We ran SCAN on Co2PI [P-6m2, No. 187] and found that its calculated VBM–CBM gap is 0.00 eV.
When Mg2ZnO3 [P-3m1, No. 164] ((0001) biaxial strain, ε = +3%) is calculated with DFT-LDA, the calculated VBM–CBM gap is 3.12 eV.
We ran GW (G₀W₀@PBE) on NaBiHf2O6 [P4mm, No. 99] and found that its calculated VBM–CBM gap is 3.85 eV.
When GeZrO3 [Amm2] is calculated with HSE06@PBE, the calculated VBM–CBM gap is 3.49 eV.
We ran DFT-LDA on PtPF [P3m1, No. 156] (under an applied pressure of 2 GPa) and found that its calculated VBM–CBM gap is 0.39 eV.
Measurements on Cs2TiCl6 (Fm-3m) find an optical gap of 2.54 eV (film, optical absorption onset). We ran PW91 on Cs2TiCl6 [Fm-3m] (at 2 GPa) and found that its calculated VBM–CBM gap is 2.21 eV.
When ordered Cs0.5Na0.5Au [P4/mmm, No. 123] is calculated with PBEsol+D3(BJ), the calculated VBM–CBM gap is 0.00 eV.
When GaAlB2P4 [Pmm2, No. 25] is calculated with r2SCAN meta-GGA, the calculated VBM–CBM gap is 0.00 eV.
When ordered Sn0.5Ge0.5S [R-3m, No. 166] is calculated with DFT (PBE), the calculated VBM–CBM gap is 0.00 eV.
We ran HSE06 hybrid DFT on cesium hexaiodostannate double perovskite and found that its calculated VBM–CBM gap is 0.99 eV.
We ran PBE0@PBE on a 2D sheet of antimony(III) oxide and found that its calculated VBM–CBM gap is 4.78 eV.
When BiTiO3 [Pm-3m, No. 221] (under an applied pressure of 4 GPa) is calculated with PBE+U, the calculated VBM–CBM gap is 0.00 eV.
We ran GW (G₀W₀@PBE) on SnSi11 [P-4m2, No. 115] and found that its calculated VBM–CBM gap is 0.76 eV.
We ran HSE06@PBE on Cd3BeS3Se [R3m, No. 160] ([1-100], [11-20] shear strain component = +4.5%) and found that its calculated VBM–CBM gap is 2.31 eV.
When MgCd2S3 [Imm2] (on the lattice of MgCd2Se3) is calculated with PBE0@PBE, the calculated VBM–CBM gap is 2.99 eV.
When Cd3Hg3Zn2Se8 [Cmm2, No. 35] is calculated with HSE06 hybrid DFT, the calculated VBM–CBM gap is 1.05 eV.
When FeTaO2Se2 [P2/m] (-0.75% uniaxial strain along [001]) is calculated with AM05, the calculated VBM–CBM gap is 0.00 eV.
When Al4PAs2Sb [R3m] is calculated with GW (G₀W₀@PBEsol), the calculated VBM–CBM gap is 1.08 eV.
We ran DFT (PBEsol) on Ge2SiN4 [Pm] (+2.4% shear strain between [001] and [010]) and found that its calculated VBM–CBM gap is 2.82 eV.
When Cd2Bi2Se5 [P-3m1, No. 164] is calculated with LDA (VWN), the calculated VBM–CBM gap is 0.20 eV.
We ran HSE06@PBE on a 2D sheet of tungsten ditelluride (strained +3% along both in-plane axes) and found that its calculated VBM–CBM gap is 1.27 eV.
We ran GW (G₀W₀@PBE) on Al2InN3 [P-3m1, No. 164] and found that its calculated VBM–CBM gap is 3.26 eV.
We ran mBJ on SrSc2HfO6 [P4/mmm, No. 123] and found that its calculated VBM–CBM gap is 2.70 eV.
When Ca2SrP2O8 [R-3m, No. 166] (uniaxial strain ∥ [0001]: +3.6%, transverse dimensions constant) is calculated with r2SCAN+rVV10, the calculated VBM–CBM gap is 6.00 eV.